Simulation summary

1. VW3CN3 (P3m1, no. 156): DFT-PBEsol formation energy -0.5 eV per atom
2. ZrSSe (P2_1/m, no. 11): MS-PBEl (remark: doubtful: it includes the strain energy of another functional's geometry) formation energy -1.5 eV per atom
3. Zr3Cu4Ga2 (P-62m, no. 189): hybrid DFT (HSE06) formation energy -0.4 eV per atom
4. Sr2Pd (I4/mmm, no. 139): r2SCAN-L formation energy -0.4 eV per atom
5. chalcopyrite ZnSiAs2 (I-42d): SevenNet-l3i5 (machine-learned potential) formation energy -0.2 eV per atom [lab value: formation enthalpy -92.9 kJ/mol, or -0.241 eV/atom]
6. WRe2S2Se4 (Cm, no. 8): DFT-PBEsol (remark: doubtful: it includes the strain energy of another functional's geometry) formation energy -0.4 eV per atom
7. CaOF (C2/m): r2SCAN+D3(BJ) formation energy -3.2 eV per atom
8. Ca2Si3 (C2/m): DFT-PBEsol formation energy -0.2 eV per atom
9. NbTiAl (Imma, no. 74): MS-PBEl (remark: doubtful: it includes the strain energy of another functional's geometry) formation energy -0.1 eV per atom
10. Ge4Si3C (P3m1, no. 156): DFT-PBEsol formation energy 0.3 eV per atom
11. ordered TiS0.5SeTe0.5 (P3m1, no. 156): r2SCAN+D3(BJ) formation energy -1.3 eV per atom
12. Ti6TaSiC4 (P-6m2): r2SCAN+rVV10+SOC formation energy -0.8 eV per atom
13. MgPbF6 (R-3, no. 148): optB88-vdW formation energy -2.7 eV per atom
14. Cu2InBTe2Se2 (P1, no. 1): optB88-vdW (remark: doubtful: it includes the strain energy of another functional's geometry) formation energy -0.1 eV per atom
15. MnCoNiAl (F-43m): r2SCAN+rVV10 formation energy -0.5 eV per atom
16. ordered Al3Mo0.5W0.5Co2 (I4/mmm, no. 139): BEEF-vdW (remark: doubtful) formation energy -0.4 eV per atom
17. AgCu (R-3m, no. 166): optPBE-vdW formation energy 0.1 eV per atom
18. antiperovskite La3AlC: DFT (r2SCAN) formation energy -0.3 eV per atom
19. SrSi2 (Pnma, no. 62): DFT-PBEsol formation energy -0.4 eV per atom [lab value: SrSi2 (I41/amd): formation enthalpy -120.9 kJ/mol, or -0.4177 eV/atom (298 K, Knudsen effusion mass spectrometry and weight loss)]
20. Ag2SbAlTe4 (I-4, no. 82): BEEF-vdW formation energy -0.2 eV per atom
21. KBaLaWO6 (F-43m): hybrid DFT (HSE06) formation energy -2.7 eV per atom
22. SrCaNI (P-3m1): MACE-MPA-0+D3(BJ) (machine-learned potential) formation energy -1.4 eV per atom
23. MgVO3 (Cmcm, no. 63): SCAN+rVV10 (remark: doubtful: it includes the strain energy of another functional's geometry) formation energy -2.9 eV per atom
24. BaLaIr2Ge2 (P4mm, no. 99): BEEF-vdW formation energy -0.6 eV per atom
25. Co2IrSi3 (P4/mmm, no. 123): BLYP (remark: doubtful: it includes the strain energy of another functional's geometry) formation energy 0.0 eV per atom
26. SrZn2Al2 (P4/mmm, no. 123): MACE-MPA-0 (machine-learned potential) formation energy -0.3 eV per atom
27. HgAsP (P3m1, no. 156): vdW-DF3-opt2 (remark: doubtful: it includes the strain energy of another functional's geometry) formation energy 0.1 eV per atom
28. Nb3CuN (Pm-3m, no. 221): DFT (r2SCAN) formation energy -0.4 eV per atom
29. TaMoAs2 (Imm2): DFT (LDA) formation energy -0.4 eV per atom
30. vacancy-ordered double perovskite Rb2SnBr6 (Fm-3m, no. 225): DFT (r2SCAN) formation energy -1.5 eV per atom
31. SrSbAsO6 (P312, no. 149): DFT-PBEsol formation energy -1.9 eV per atom
32. ordered MnIn0.5Ga0.5 (P4/mmm, no. 123): hybrid DFT (HSE06) (remark: doubtful) formation energy -0.1 eV per atom